First-principles data

Compound & Theory & Volume [Å³/atom] & experiment \\
\hline
cadmoselite (CdSe) & PBEsol & 28 & volume = 28.05 Å³/atom (diffraction) \\